{"compound": "In2H2ClF3", "space_group": "#69", "method": "PBEsol", "remark": "doubtful: the cell and its end members may not have kept one structure", "ΔE_mix vs. P4/mmm InHF2 and P4/mmm InHCl2 [meV per atom]": 23.57}
{"compound": "KBiO3", "space_group": "#148", "method": "PBE", "mass density [g/cm3]": 5.474, "average nearest-neighbor distance [Å]": 2.251, "lattice parameter a [Å]": 5.788, "length of lattice vector c [Å]": 18.57, "mean Bi–neighbor distance (6 nearest neighbors) [Å]": 2.162}
{"compound": "Cs2NaFeF6", "space_group": "Fm-3m", "method": "PBEsol", "largest single-site spin moment (m_max) [μ_B]": 4.115}
{"compound": "Nb3CN2", "space_group": "#187", "method": "rev-vdW-DF2", "near-Fermi-level density of states (DOS, window half-width ≈ 0.4 eV) [states/eV per atom]": 0.406}
{"compound": "Zr2NbMoC4", "space_group": "#2", "method": "PBE", "lattice parameter a [Å]": 3.212, "unit-cell edge length b [Å]": 5.566, "length of lattice vector c [Å]": 5.597}
{"compound": "NiB", "space_group": "Cmcm", "system": "(001) surface, 7.4 Å film", "method": "PBEsol", "surface formation energy [J/m^2]": 2.8}
{"compound": "α-NaAlO2", "system": "gallium-for-aluminum substitution (Ga_Al), on 1 of 16 sublattice sites", "method": "HSEsol", "computed maximum bandgap in the neighbourhood of the Fermi energy [eV]": 6.530, "computed ε(lowest unoccupied) − ε(highest occupied) [eV]": 6.530}
{"compound": "ordered Cd0.5Mg0.5O(10-10)", "space_group": "#166", "system": "slab thickness = 3.6 Å", "method": "PBE", "CBM depth below vacuum [eV]": 4.5}
{"compound": "Au4BrCl3", "space_group": "Imm2", "method": "PBEsol", "electron band mass [m₀]": 0.17}
{"compound": "CuGaOS", "space_group": "P3m1", "system": "(11-20) surface, 6.9 Å film", "method": "revPBE", "remark": "doubtful", "vacuum work function [eV]": 5.0}
{"compound": "WC-type MoP(11-20)", "system": "slab thickness = 8.1 Å", "method": "PBE", "near-Fermi-level density of states (DOS, window half-width ≈ 0.2 eV) [states/eV per atom]": 0.909}
{"compound": "InAlO3", "space_group": "#12", "method": "PBEsol", "electron band mass [m₀]": 0.25}
{"compound": "HfSn3O8", "space_group": "#10", "method": "PBEsol", "volume [A^3/atom]": 12}
{"compound": "ZrRuP", "space_group": "#62", "system": "hafnium-for-zirconium substitution (Hf_Zr), Hf doping level: 25%", "method": "TPSS", "near-Fermi-level density of states (DOS, window half-width ≈ 0.4 eV) [states/eV per atom]": 0.537}
{"compound": "MoSi3C4(11-20)", "space_group": "#156", "system": "slab thickness = 4.6 Å", "method": "r2SCAN", "remark": "doubtful: it includes the strain energy of another functional's geometry", "surface formation energy [J/m^2]": 2.5}
{"compound": "hcp Fe(10-10)", "system": "slab thickness = 4.3 Å", "method": "revPBE", "remark": "doubtful", "near-Fermi-level density of states (DOS, window half-width ≈ 0.2 eV) [states/eV per atom]": 2.112}
{"compound": "PtS2", "space_group": "P-3m1", "system": "sheet, 1 layer", "lab value": "PtS2 (P-3m1): optical gap = 1.6 eV (nanostructure, 1 layer)", "method": "LDA+SOC", "computed bandgap energy [eV]": 1.7}
{"compound": "MnCoPt3Ni3", "space_group": "#99", "method": "PBEsol", "formation energy per atom [eV atom⁻¹]": -0.1}
{"compound": "MgSn3O4", "space_group": "Pmm2", "system": "sheet, 1 layer", "method": "rev-vdW-DF2", "energy of cleavage [J/m^2]": 0.3}
{"compound": "TiSnSe4", "space_group": "#164", "method": "LDA", "near-Fermi-level density of states (DOS, window half-width ≈ 0.4 eV) [states/eV per atom]": 0.280}
{"compound": "Ge", "method": "PBEsol", "remark": "doubtful", "near-Fermi-level density of states (DOS, window half-width ≈ 0.2 eV) [states/eV per atom]": 0.018}
{"compound": "IrTe2", "space_group": "#164", "system": "niobium-for-iridium substitution (Nb_Ir), Nb doping level: 25%", "method": "PBE+D3(BJ)", "lattice parameter a [Å]": 3.840, "length of lattice vector c [Å]": 5.822, "average nearest-neighbor distance at the 6-coordinate dopant site [Å]": 2.788, "atomic volume change ΔΩ/Ω0 [%]": 3.612}
{"compound": "TiPtNiAl3", "space_group": "#38", "method": "PBEsol", "near-Fermi-level density of states (DOS, window half-width ≈ 0.2 eV) [states/eV per atom]": 0.513}
{"compound": "Al2NP", "space_group": "#31", "method": "SCAN", "remark": "doubtful", "hole effective mass (harmonic mean over directions) [m₀]": 0.413}
{"compound": "orthorhombic Bi2Se3(001)", "system": "slab thickness = 11.4 Å", "method": "HSE06@PBE", "IP [eV]": 5.9}
{"compound": "Ga3AlP2As2", "space_group": "#6", "method": "PET-OMAD-S (machine-learned potential)", "volume [A^3/atom]": 21}
{"compound": "PtNiTe2", "space_group": "R3m", "method": "PBE", "near-Fermi-level density of states (DOS, window half-width ≈ 0.4 eV) [states/eV per atom]": 0.515}
{"compound": "ordered GeSe0.25S0.75", "space_group": "#160", "method": "rev-vdW-DF2", "electron band mass [m₀]": 0.37}
{"compound": "PdTeSe", "space_group": "P3m1", "system": "(11-20) surface, 5.9 Å film", "method": "PBEsol", "vacuum work function [eV]": 5.0}
{"compound": "Ti2CdPb", "space_group": "#47", "method": "LDA", "near-Fermi-level density of states (DOS, window half-width ≈ 0.4 eV) [states/eV per atom]": 0.952}
{"compound": "orthorhombic PtSi(001)", "space_group": "#62", "system": "slab thickness = 5.9 Å", "method": "rev-vdW-DF2", "remark": "doubtful: it includes the strain energy of another functional's geometry", "surface formation energy [J/m^2]": 1.7}
{"compound": "PdTa2S2Se4", "system": "nanosheet", "method": "PBE", "computed bandgap energy [eV]": 0.0}